{"compound": "orthorhombic IrNb", "space_group": "Pmma", "system": "substitutional molybdenum on the niobium site (site 2 of 2), 1 in every 12 substituted", "method": "r²SCAN+SOC", "remark": "doubtful: it includes the strain energy of another functional's geometry", "energy of substitution [eV]": 0.45}
{"compound": "La6AsP2Se3", "space_group": "C2/m", "system": "neutral As interstitial, 36-atom cell", "method": "BEEF-vdW", "electronic density of states near the Fermi level (within about 0.4 eV) [states/eV per atom]": 0.427}
{"compound": "tetragonal SnV8", "space_group": "I4/mmm", "system": "(101) facet, film thickness 11.5 Å", "method": "PET-OMat-S (machine-learned potential)", "γ_surf [J m⁻²]": 2.21}
{"compound": "monoclinic lithium orthotantalate", "space_group": "C2/m", "system": "(010) facet, film thickness 7.6 Å", "method": "hybrid DFT (HSE06)", "average nearest-neighbour interatomic distance [Å]": 1.905, "slab thickness between the outermost nuclei [Å]": 7.528, "minimum interatomic distance [Å]": 1.786}
{"compound": "monoclinic AgYS2", "space_group": "C2", "system": "(100) facet, film thickness 10.0 Å", "method": "hybrid DFT (HSE06)", "IP [eV]": 6.70}
{"compound": "TaMo3S4Te4", "space_group": "Pm", "system": "Bi substituting for Te (site 3 of 4), 1 in 8", "method": "vdW-DF2", "remark": "doubtful: it includes the strain energy of another functional's geometry", "energy of substitution [eV]": 1.06}
{"compound": "tetragonal Ag2MgGeTe4", "space_group": "I-42m", "system": "(100) facet, film thickness 9.5 Å", "method": "DFT (r2SCAN)", "IP [eV]": 5.38}
{"compound": "hexagonal americium(III) chloride", "space_group": "P6_3/m", "method": "DFT (r2SCAN)", "remark": "doubtful: it includes the strain energy of another functional's geometry", "E_f [eV per atom]": -2.30, "experimental value": "formation enthalpy -978 kJ/mol (solution calorimetry)"}
{"compound": "tetragonal MoTi4", "space_group": "I4/m", "system": "(101) facet, film thickness 8.7 Å", "method": "HSEsol", "E_vac − EF [eV]": 3.72}
{"compound": "rhombohedral In2S2Se", "space_group": "R-3m", "system": "2D sheet, thickness of 2 layers", "method": "r²SCAN+D3(BJ)", "remark": "doubtful: the cells may differ in a second way, such as a distortion that only some of them made, so their differences needn't come from the stated change", "IP [eV]": 6.77}
{"compound": "2H-TaS2", "space_group": "P63/mmc", "system": "Zr substituting for Ta, 1 in 8", "method": "rVV10", "remark": "doubtful: the cells may differ in a second way, such as a distortion that only some of them made, so their differences needn't come from the stated change", "electronic density of states near the Fermi level (within about 0.4 eV) [states/eV per atom]": 0.622}
{"compound": "tetragonal AlFe2Mn", "space_group": "I4/mmm", "system": "substitutional tin on the manganese site, 1 in every 8 substituted", "method": "DFT (PBEsol)", "a-axis lattice constant [Å]": 3.991, "cell parameter along the c axis [Å]": 5.635, "avg. dopant–NN distance (8 neighbors) [Å]": 2.511, "lattice volume change on a per-atom basis [%]": 2.466}